GaRu3NbTi [#38], [001] axis strained uniaxially by -3% / HSEsol / computed band gap: 0.00 eV
HfW2N [Cmmm] / HSE03 / computed band gap: 0.00 eV
RbCuSe [P63/mmc] / DFT-LDA / computed band gap: 0.22 eV
ZnRbNaS2 [#156] / HSE / computed band gap: 2.04 eV
powellite (calcium molybdate) / WC / computed band gap: 3.34 eV; vs experimental value: band gap 3.87 eV (powder, optical band gap)
Zn3Cd3S2Se4 [#156], [1-100] axis strained uniaxially by +0.8% / HSE / computed band gap: 1.77 eV
HgNa2SiS4 [#121] / HISS / computed band gap: 2.88 eV
V2Nb2C3 [#160] / HSE / computed band gap: 0.00 eV
NaSe [C2/m], on the lattice of NaS / HSE / computed band gap: 1.73 eV
Zn3Mg2S2Te3 [#160] / HSE / computed band gap: 1.59 eV
GaSrH5 [#216], fixed BaGaH5 cell / HSE / computed band gap: 3.81 eV
ferroelectric LiTaO3 [R3c], +1.5% uniaxial strain along [0001] / HSE / computed band gap: 4.86 eV; vs experimental value: unstrained LiTaO3 (R3c): band gap 4.7 eV
Ni2CuAl3 [#74] / HSE / computed band gap: 0.00 eV
Mg5SSeTe3 [#160], [0001] axis strained uniaxially by -0.8% / RS-DDH+SOC / computed band gap: 2.74 eV
Si2GeSn [#8], -1.5% strain along [010], no Poisson relaxation / HSE / computed band gap: 0.42 eV
Nb4TiMo3 [P4/mmm] / WC / computed band gap: 0.00 eV
Zn3MgO4 [#38] / HSE / computed band gap: 3.04 eV; vs experimental value: Zn3MgO4 (alloy, P63mc): band gap 3.83 eV (film, optical absorption)
YNi3Al4 [Im-3m] / HSE / computed band gap: 0.00 eV
NaLaS2 [#160], fixed LaInS2 cell / HSE / computed band gap: 3.66 eV
AlGaMn [#131] / WC / computed band gap: 0.00 eV
BiYMn2O6 [#146], fixed Mg2YBiO6 cell / r²SCAN (remark: doubtful: the gap is so narrow that the bands may be crossed or inverted) / computed band gap: 0.08 eV
CaMg3O4 [#65] / HSE / computed band gap: 5.78 eV
CoP2O6 [P-31m] / TPSSh (remark: not the ground state) / computed band gap: 3.22 eV
Zn4SSe2Te [#65] / LDA+U / computed band gap: 0.00 eV
Fe2TbB2 [#139] / GGA-PBEsol / computed band gap: 0.00 eV
CdPb3S2Se2 [#160], [11-20] axis strained uniaxially by -4.5% / r²SCAN / computed band gap: 0.77 eV
Zn3Hg3Se4Te2 [#8], 1 GPa / B1WC / computed band gap: 0.72 eV
PbB2ZrO6 [#148] / HSE / computed band gap: 5.46 eV
LaInO3 [P63/mmc], -2% uniaxial strain along [11-20] / DD-PBE0 / computed band gap: 4.27 eV
In2Al3P5 [I-4m2], on the lattice of In2Al3As5 / r2SCAN0 / computed band gap: 2.97 eV
In7P4Sb3 [#160] / r2SCANh / computed band gap: 0.00 eV
Zn3S2Te [#160] / HSE / computed band gap: 1.32 eV